Task: estimate the optB86b-vdW result for a slab model of the (0001) surface of ordered Mg0.75Cd0.25 (approx. thickness 10 Å, Au instead of the outermost Cd).
Answer: work function Φ 3.98 eV

Task: estimate the GGA-PBEsol result for Pb substituting for Ca in CaNiH3 (Pm-3m) (1 in 8).
Answer: cell length a 3.494 angstrom, mean dopant-site bond length (CN = 12) 2.594 angstrom and relative change in volume per atom 1.075 %

Q: What does DFT-LDA give for the (001) surface of Co2Al5 (C2/m) (17.8 Å film)?
A: The work function Φ is 4.27 eV.

Q: What does optB88-vdW give for a sheet of HfPtS4 (P2/m) (2 layers) (remark: doubtful: the cells may differ in a second way, such as a distortion that only some of them made, so their differences needn't come from the stated change)?
A: The VBM depth below vacuum is 6.43 eV.

Task: estimate the GGA-PBE result for L12 PtAu3.
Answer: formation energy from the elements 0.04 eV atom⁻¹

Task: estimate the GGA-PBE result for RuAl2N3(010) surface (No. 59) (film 6.2 angstroms in thickness).
Answer: electronic density of states near the Fermi level (within about 0.2 eV) 0.571 states/eV per atom

Task: estimate the revPBE result for a sheet of GeBiSbSe4 (remark: doubtful: so small a gap may close between the k-points).
Answer: calculated band gap 0.07 eV

Measurements on MnGeO3 (R-3) find an ordered moment of 4.6 μB (for Mn, 4.2 K, time-of-flight neutron powder diffraction).
Q: What does SCAN give for ilmenite-type MnGeO3?
A: The highest spin moment of any atom is 4.402 Bohr magnetons.

Q: What does optB86b-vdW give for a two-dimensional crystal of 1T-HfS2 (2 monolayers)?
A: The VBM depth below vacuum is 6.45 eV.

Task: estimate the GGA-PBEsol result for KTiPBr2 (P-6m2).
Answer: volume 27.7 Å3/atom

Q: What does r2SCAN+rVV10 give for Hf2SSe2Te (No. 156)?
A: The electronic density of states near the Fermi level (within about 0.4 eV) is 0.310 states/eV per atom.

In the lab, TaSe2 (P63/mmc) shows a work function of 5.5 eV (film, 4 layers, in-situ ultraviolet photoemission).
Task: estimate the r2SCAN meta-GGA result for a two-dimensional crystal of 4Hc-TaSe2 (No. 186) (4 monolayers).
Answer: work function Φ 5.56 eV

Q: What does PET-MAD-S 1.6 (machine-learned potential) give for the neutral Vac_Si defect (site 5 of 7) in Sn5Si7 (No. 1) (Sn-rich limit, 24-atom supercell)?
A: The formation energy E_f is 2.56 eV.

Task: estimate the r2SCAN+SOC result for a two-dimensional crystal of ordered In0.5Ga0.5Se (No. 160) (layer count 1) (remark: doubtful).
Answer: VBM depth below vacuum 6.03 eV

Q: What does GGA-PBEsol give for HfZrO4 (P21/m)?
A: The closest atom–atom distance is 2.067 angstrom.

Task: estimate the GGA-PBE result for Sc2InN3 (No. 164).
Answer: calculated width of the largest electronic gap close to EF 1.030 eV and calculated energy gap between occupied and unoccupied states 1.030 eV

Task: estimate the r2SCAN meta-GGA result for ordered Ge0.5Si0.5O2 (No. 20).
Answer: cell length a 7.034 angstrom, unit-cell parameter b 7.042 angstrom, c-axis length 6.940 angstrom, mass density 3.182 g/cm^3, ⟨dNN⟩ 1.640 angstrom and average distance between Ge and its 4 nearest neighbours 1.735 angstrom

Task: estimate the GGA-PBEsol result for the (11-20) surface of BaSrF4 (R-3m) (6.5 Å film).
Answer: surface energy σ 0.65 J/m^2

Task: estimate the GGA-PBEsol result for Pb2HfTiO6 (No. 99).
Answer: cell length a 5.631 angstrom, c-axis length 4.187 angstrom, mass density 9.215 g/cm^3, ⟨dNN⟩ 2.045 angstrom and average distance between Pb and its 8 nearest neighbours 2.693 angstrom

Task: estimate the GGA-PBEsol result for ordered Sn0.5Si0.5O2(100) surface (No. 31) (film 8.9 angstroms in thickness).
Answer: surface energy σ 1.38 J/m^2

Experimentally, MgH2 (P42/mnm) has a = 4.517, c = 3.021 Å (diffraction) and a density of 1.45 g/cm³.
Task: estimate the GGA-PBEsol result for α-MgH2 (P42/mnm).
Answer: cell length a 4.476 angstrom, c-axis length 3.008 angstrom, mass density 1.450 g/cm^3, ⟨dNN⟩ 1.927 angstrom and closest atom–atom distance 1.927 angstrom

Q: What does PBE+D3(BJ) give for the Sb_S defect (site 1 of 2) in Sn3S2Se4 (No. 8) (1 in every 6 substituted)?
A: The substitution energy is 1.55 eV.

Task: estimate the GGA-PBEsol result for CaBGeP(100) surface (No. 129) (film 10.0 angstroms in thickness).
Answer: ⟨dNN⟩ 2.195 angstrom, geometric slab thickness excluding atomic radii 8.369 angstrom and closest atom–atom distance 1.817 angstrom

Task: estimate the r2SCAN+rVV10 result for a two-dimensional crystal of W3S4Se2 (No. 8) (2 monolayers) (remark: doubtful).
Answer: VBM depth below vacuum 4.85 eV

Task: estimate the GGA-PBEsol result for Sc2GaAlSe6 (No. 146).
Answer: average electron effective mass 0.60 mₑ

Q: What does GGA-PBE give for L12 Pd3Au (No. 221) (remark: doubtful)?
A: The electronic density of states near the Fermi level (within about 0.4 eV) is 1.180 states/eV per atom and the ΔH_mix from the Fm-3m end members Pd and Au is -49.38 meV/atom.

Task: estimate the HSE06@PBE result for the (010) surface of BaSnS2 (P21/c) (6.0 Å film).
Answer: electron affinity χ 1.56 eV

Experimentally, TaS2 (P63/mmc) has a work function of 5.6 eV.
Task: estimate the r2SCAN+rVV10 result for a sheet of TaS2 (R-3m) (4 layers).
Answer: work function Φ 5.13 eV

Q: What does r2SCAN meta-GGA give for TaV3Zr4C4N4 (No. 156)?
A: The total magnetic moment per atom is 0.26 μ_B/atom.

Q: What does DFT-LDA give for the neutral Al_i defect in In2AlN3 (No. 36) (relative to the pure elements, supercell of 36 atoms) (remark: doubtful: it includes the strain energy of another functional's geometry)?
A: The formation energy E_f is 4.10 eV.

Task: estimate the GGA-PBE result for Fe2CoO3(001) surface (No. 139) (film 19.0 angstroms in thickness).
Answer: work function Φ 3.67 eV

Q: What does rev-vdW-DF2 give for a two-dimensional crystal of PbBrI (No. 160) (layer count 1)?
A: The calculated band gap is 2.71 eV.